DFT results

- wurtzite magnesium telluride [P63mc], sodium incorporated on the magnesium sublattice, 1 in every 18 substituted: DFT-PBEsol (remark: doubtful) total spin magnetic moment of the cell 0.280 μ_B, maximum site-projected spin moment 0.033 μ_B
- orthorhombic Ba2AuCu [Amm2]: DFT-PBEsol transverse sound velocity v_t of the polycrystalline aggregate 1.335 km/s, Debye temperature from elastic constants 140.7 K
- SrAu2SnS4 [I222]: PBEsol+D3(BJ) calculated electronic band gap 1.10 eV
- triclinic ordered KInAs0.5P0.5 [P-1]: DFT-PBEsol (remark: doubtful: it relaxed to a cell whose proportions differ from the given one's by over 8%) m_e* 0.19 m_0
- trigonal CdMn2Br6 [P-31m], free-standing 2D crystal, number of layers: 1: r²SCAN+rVV10 IP 6.63 eV
- MgPdNiO4 [Imma], Ir substituting for Pd, 1 in 4: BEEF-vdW (remark: doubtful: it includes the strain energy of another functional's geometry) substitution energy E_sub -0.77 eV
- orthorhombic Ta5Au [Cmmm]: MS-B86bl near-Fermi-level density of states (DOS, window half-width ≈ 0.2 eV) 0.911 states/eV per atom
- half-Heusler TmNiSb: DFT-r2SCAN volume 20.8 Å³ per atom; vs lab value: volume 20.26 Å³/atom (diffraction)
- orthorhombic ordered Cd0.375Zn0.625Se [Pmm2], neutral hydrogen at an interstitial site, 32 atoms per supercell: DFT-HSE06 calculated gap between the highest occupied and lowest unoccupied levels 0.000 eV
- 2H delafossite silver aluminium oxide, chromium incorporated on the silver sublattice, 1 in every 8 substituted: DFT-HSE06 (remark: doubtful: it includes the strain energy of another functional's geometry) substitution energy E_sub -1.07 eV
- monoclinic ordered Mg0.25Zn0.5Hg0.25Se0.25Te0.75 [Pm]: DFT-r2SCAN bulk modulus B_0 46 GPa
- tetragonal Nb4VGa3 (101) [I4/mcm], 11.1 Å thick layer: DFT-PBEsol calculated electronic band gap 0.00 eV
- monoclinic ZrGe2O6 [C2/c], tin incorporated on the zirconium sublattice, 1 in every 4 substituted: HSEsol calculated largest energy gap near the Fermi level 5.328 eV, calculated gap between the highest occupied and lowest unoccupied levels 5.328 eV
- orthorhombic WTlO4 [Cmmm]: DFT-r2SCAN volume 14.0 Å³ per atom
- cubic Ti3In [Pm-3m], germanium incorporated on the indium sublattice, 1 in every 8 substituted: DFT-PBEsol near-Fermi-level density of states (DOS, window half-width ≈ 0.4 eV) 1.287 states/eV per atom
- monoclinic Nb2CoRh [C2/m]: SevenNet-l3i5 (machine-learned potential) ΔH_f -0.22 eV atom⁻¹